DFT results

RbHg2AsBr2 (P-4m2) | r²SCAN+rVV10 | cell volume per atom: 33.0 Å3/atom
LaPaN2Se (Amm2) | r²SCAN+rVV10 | cell volume per atom: 20.4 Å3/atom
α-rubidium carbonate (P6₃/mmc) | r²SCAN | cell volume per atom: 18.5 Å3/atom [experiment: Rb2CO3 (P21/c): volume = 17.97 Å³/atom (diffraction)]
LiAgBr2 (I41/amd) | r²SCAN+rVV10 | cell volume per atom: 22.3 Å3/atom
CsO₂Tl (I4/mcm) | r²SCAN | cell volume per atom: 23.4 Å3/atom
SbF₃ (antimony trifluoride) (R-3) | r²SCAN+D4 | cell volume per atom: 16.9 Å3/atom [experiment: SbF3 (Ama2): volume = 16.76 Å³/atom (diffraction)]
CsCuO (Imma) | r²SCAN+rVV10 | cell volume per atom: 29.7 Å3/atom [experiment: CsCuO (Ama2): volume = 25.60 Å³/atom (diffraction)]
Cl₄LiSc (P2/m) | r²SCAN+rVV10 | cell volume per atom: 22.4 Å3/atom
rock-salt tantalum monoxide | r²SCAN | cell volume per atom: 11.1 Å3/atom [experiment: volume = 10.50 Å³/atom (diffraction)]
Mg(ClO₂)₂ (magnesium chlorite) (C2/m) | r²SCAN+rVV10 | cell volume per atom: 13.6 Å3/atom
Cu₂KSe₄Ta (Ama2) | r²SCAN+rVV10 | cell volume per atom: 25.3 Å3/atom [experiment: volume = 25.52 Å³/atom (diffraction)]
L12 GePt₃ | r²SCAN | cell volume per atom: 15.2 Å3/atom
BaGa₂Se₄ (I422) | r²SCAN+rVV10 | cell volume per atom: 28.5 Å3/atom
As₃KZn₄ (R-3m) | r²SCAN | cell volume per atom: 21.8 Å3/atom
F₆LiNa₂V (C2/m) | r²SCAN+U | cell volume per atom: 11.3 Å3/atom
PtSSr (Pnma) | r²SCAN+rVV10 | cell volume per atom: 23.2 Å3/atom